Calculated properties

Task: estimate the MACE-MPA-0 (machine-learned potential) result for monoclinic LaZrCo₂SiGe (P2/m) (1/1 SL).
Answer: average volume per atom 18.3 Å^3/atom

Task: estimate the MACE-MPA-0 (machine-learned potential) result for Pt3Cu2 (R-3m).
Answer: elastic tensor component C44 46.58 GPa, maximum zone-centre vibrational frequency of the computational cell 242.3 1/cm, Poisson's ratio (Voigt–Reuss–Hill average) 0.358, longitudinal wave velocity of the polycrystalline aggregate 4.257 km s⁻¹, polycrystalline transverse sound velocity 2.003 km s⁻¹ and Debye temperature from elastic constants 275.6 K

Q: What does r2SCAN give for monoclinic Pd₂AlSn (P2₁/c) (2/2 SL)?
A: The average volume per atom is 17.3 Å^3/atom.

Task: estimate the r2SCAN result for D022 VPd3 (I4/mmm).
Answer: average volume per atom 14.5 Å^3/atom
In the lab, VPd3 (I4/mmm) shows a volume of 14.34 Å³/atom (diffraction).

Task: estimate the r2SCAN result for YGa2 (C2/m).
Answer: mean bond length at the Ga site for 3-fold coordination 2.532 Å

Task: estimate the HSE06 result for tetragonal AgAuGa₂S₄ (I4̄) (1/1 SL).
Answer: computed electronic band gap 1.47 eV

Q: What does PBEsol give for CsAuSeS (Pmc21) (2 + 2 superlattice)?
A: The average volume per atom is 29.9 Å^3/atom.

Task: estimate the BEEF-vdW result for L12 ZrIr₃ (Pm3̄m) (remark: doubtful: it includes the strain energy of another functional's geometry).
Answer: ΔEf -0.74 eV atom⁻¹

Q: What does r2SCAN give for rhombohedral CdInSbSe (R3m)?
A: The lattice constant a is 4.518 Å, the length of lattice vector c is 21.88 Å, the density ρ is 5.513 g/cm3, the average nearest-neighbor distance is 2.712 Å and the mean bond length at the Sb site for 4-fold coordination is 2.786 Å.

Task: estimate the HSE06 result for wurtzite zinc(II) sulfide.
Answer: hole conductivity effective mass (directional harmonic mean) 0.441 mₑ, shear modulus (VRH average) 34.07 GPa, modulus of elasticity (Hill average) 88.74 GPa, elastic tensor component C11 122.7 GPa, elastic tensor component C12 55.96 GPa and elastic tensor component C13 43.12 GPa
When it is measured, the hole mass is 0.49 m_e (in the basal plane, top), the shear modulus is 33.3 GPa (single crystal), the Young's modulus is 87.3 GPa (single crystal), the C11 is 122 GPa (single crystal, ultrasonic), the C12 is 59 GPa (single crystal, ultrasonic) and the C13 is 45 GPa (wurtzite (2H), single crystal, 298 K).

Q: What does HSE06 give for TaNi (Pmma)?
A: The ΔEf is -0.08 eV atom⁻¹.

Q: What does r2SCAN give for orthorhombic LaYMnRh₂ (Pmmm) (1/1 SL)?
A: The average volume per atom is 21.4 Å^3/atom.